NaBiSTe (R3m); WC; theoretical direct gap Eg,dir: 1.413 eV
tetragonal CdPb3Se4 (I4/mmm, no. 139), external pressure of 2 GPa; DFT-r2SCAN; theoretical direct gap Eg,dir: 0.473 eV
trigonal Pb2CaS3 (P-3m1, no. 164); DFT-HSE06; theoretical direct gap Eg,dir: 1.685 eV; isotropic shear modulus μ (Hill approximation): 34.10 GPa; polycrystalline Young's modulus (Hill): 85.59 GPa; C11: 99.11 GPa; C12: 31.43 GPa; C13: 42.31 GPa
monoclinic Cd2SO4 (P2/c, no. 13); HSEsol; theoretical direct gap Eg,dir: 3.454 eV
monoclinic C3H5AuClN (P21/m, no. 11), external pressure of 2 GPa; r2SCAN+rVV10; theoretical direct gap Eg,dir: 3.842 eV
CsPbIBr2 (Cmc21); PBE0; theoretical direct gap Eg,dir: 4.348 eV
orthorhombic In4AgCuAu2Te8 (Amm2, no. 38); DFT-HSE06; theoretical direct gap Eg,dir: 0.362 eV
RuAsSe (P21/c), on the lattice of FeAsSe; DFT-r2SCAN; theoretical direct gap Eg,dir: 1.228 eV
triclinic BaSi7P10 (P1, no. 1), under biaxial strain of +0.8% in the (001) plane; LMBJ; theoretical direct gap Eg,dir: 1.317 eV
monoclinic InAuGeSe2S2 (C2, no. 5), +0.8% uniaxial strain parallel to [100]; DFT-HSE06; theoretical direct gap Eg,dir: 1.782 eV; energy relative to the unstrained structure: 0.293 meV per atom; uniaxial stress (tension positive): 0.568 GPa
orthorhombic AgSbSe (Pnma, no. 62), -0.8% uniaxial strain parallel to [001]; B3LYP (remark: doubtful: the run may have ended in a false, metastable or unconverged electronic or spin state); theoretical direct gap Eg,dir: 0.261 eV
Ta2O5 (C2/m), -2.25% biaxial strain in the (010) plane; WC; theoretical direct gap Eg,dir: 3.274 eV; vs observed: unstrained Ta2O5 (Amm2): band gap = 4.0 eV (powder, diffuse reflectance)
hexagonal Kr (P63/mmc, no. 194); HSE06+D3; theoretical direct gap Eg,dir: 8.647 eV; vs observed: Kr (solid, Fm-3m): band gap = 11.6 eV (single crystal)
trigonal Hg2Au2Ca3Sb4 (P-3m1, no. 164); CAM-B3LYP; theoretical direct gap Eg,dir: 1.421 eV
wurtzite MgTe (P63mc, no. 186), -3% uniaxial strain parallel to [11-20]; r2SCAN0; theoretical direct gap Eg,dir: 4.312 eV; energy relative to the unstrained structure: 3.765 meV per atom; uniaxial stress (tension positive): -1.250 GPa; vs observed: unstrained MgTe (β, wurtzite, P63mc): band gap = 3.49 eV (direct)
triclinic C14H14N4O4 (P-1, no. 2); r2SCAN+rVV10; theoretical direct gap Eg,dir: 1.942 eV
Ba3Mg2Cu2Sb4 (P-3m1); DFT (LDA); theoretical direct gap Eg,dir: 0.776 eV
monoclinic C6H8N2 (P21/c, no. 14); HSE06+D3; theoretical direct gap Eg,dir: 4.289 eV; mh* (harmonic average over directions): 1.704 mₑ
tetragonal CuCsC2 (P4/mmm, no. 123); DFT-HSE06; theoretical direct gap Eg,dir: 2.976 eV; median energy of optical transitions: 8.446 eV
C3H3BrN2S3 (P21/m); PBEsol0; theoretical direct gap Eg,dir: 3.069 eV
triclinic C3H6N8 (P-1, no. 2), external pressure of 1 GPa; HSE06+D3(BJ) (remark: doubtful: the cell isn't fully relaxed); theoretical direct gap Eg,dir: 5.311 eV
triclinic InHO (P-1, no. 2); r2SCAN+D3(BJ); theoretical direct gap Eg,dir: 1.091 eV
BeZnSeTe (Pmm2), -2% biaxial strain in the (010) plane; evGW@r2SCAN; theoretical direct gap Eg,dir: 2.623 eV
rhombohedral GeSn2S3Se3 (R3, no. 146), fixed HfSn2S3Se3 cell; optB88-vdW; theoretical direct gap Eg,dir: 0.835 eV
monoclinic SnIn2F6 (C2/m, no. 12); DFT-HSE06; theoretical direct gap Eg,dir: 3.061 eV; median energy of optical transitions: 5.945 eV
cubic BaS (Pm-3m, no. 221), external pressure of 3 GPa; DD-r2SCANH; theoretical direct gap Eg,dir: 2.744 eV; vs observed: BaS (NaCl type, Fm-3m) at ambient pressure: smallest direct gap = 3.94 eV (single crystal, 2 K, direct gap at X point)
triclinic C8H26Al2N4 (P-1, no. 2), external pressure of 1.5 GPa; GW (G0W0 from PBE); theoretical direct gap Eg,dir: 6.193 eV
rhombohedral Al6Si5 (R-3c, no. 167), -1% uniaxial strain parallel to [0001]; MN12-SX; theoretical direct gap Eg,dir: 1.392 eV; mh* (harmonic average over directions): 0.387 mₑ
β-NaFeO2-type MgSiN2, +0.8% uniaxial strain parallel to [001]; DFT-HSE06; theoretical direct gap Eg,dir: 5.977 eV; mh* (harmonic average over directions): 1.343 mₑ; energy relative to the unstrained structure: 0.602 meV per atom; uniaxial stress (tension positive): 2.416 GPa; vs observed: MgSiN2 (Pna21): smallest direct gap = 6.35 eV (film, optical transmittance)
rhombohedral CS2 (R-3c, no. 167), external pressure of 1 GPa; DD-r2SCANH; theoretical direct gap Eg,dir: 5.181 eV; median energy of optical transitions: 6.777 eV
rhombohedral C4Cl3CoO4Ge (R3, no. 146); DD-RSH-CAM; theoretical direct gap Eg,dir: 7.309 eV
tetragonal AlCa2AgTe4 (I-42m, no. 121); DFT-HSE06; theoretical direct gap Eg,dir: 2.651 eV